Computed values

HfZr2TiO8 [I-42m], +3% uniaxial strain along [100] by GGA-PBE → hole mass (harmonic mean over directions) 1.698 m_e
MgZn2O3 [Cm], +1.2% biaxial strain in the (100) plane by GGA-PBEsol → lattice constant a 11.64 Å, lattice constant b 3.300 Å, lattice constant c 7.744 Å, density 4.693 g/cm³, mean distance to the nearest neighbour 1.976 Å, shortest distance from Zn to its first shell of neighbours 1.974 Å
Sn<sub>3</sub>MgO<sub>4</sub>, 2D form, in-plane ε<sub>xx</sub> = ε<sub>yy</sub> = +1.5% by HSE06 hybrid DFT (remark: doubtful) → ionization energy 5.26 eV
rock-salt barium sulfide [Fm-3m, #225] by PBE0@PBE → theoretical band gap 3.81 eV; vs experimental value: band gap = 4.0 eV
Sc2O3 [P-3m1], +3.6% uniaxial strain along [11-20] by PET-MAD-S 1.6 (machine-learned potential) → energy relative to the unstrained cell 1.703 meV/atom, uniaxial stress, positive in tension 1.808 GPa
LiCrOF<sub>3</sub> [P2<sub>1</sub>, #4] by PBE+U → largest spin moment on one atom 2.290 μB
ZrTiO<sub>4</sub> (zirconium titanate) [Pmma, #51], biaxially strained by -3% in the (001) plane by GGA-PBEsol → volume 12.5 Å³/atom
alpha-gallium phosphate [P3<sub>1</sub>21, #152], biaxially strained by +1.5% in the (0001) plane by HSE06@PBE → theoretical band gap 6.24 eV; vs experimental value: unstrained GaPO4 (P3121): band gap = 7.1 eV
RuFe<sub>2</sub>Pd [P4/mmm, #123], biaxially strained by -1.5% in the (100) plane by GGA-PBEsol (remark: not the ground state) → net magnetic moment 1.66 μB/atom
InTeI, 2D form by r²SCAN+D3(BJ) → ionization energy 6.46 eV
nevskite (bismuth monoselenide), biaxially strained by +1.5% in the (0001) plane by PBE+D3(BJ) → strain normal to the (0001) plane -1.766 %
BeZnO<sub>2</sub> [P3m1, #156], -0.5% strain applied along the [1-100] axis by PET-OMAD-S+D3(BJ) (machine-learned potential) → energy relative to the unstrained cell 0.121 meV/atom, uniaxial stress, positive in tension -0.870 GPa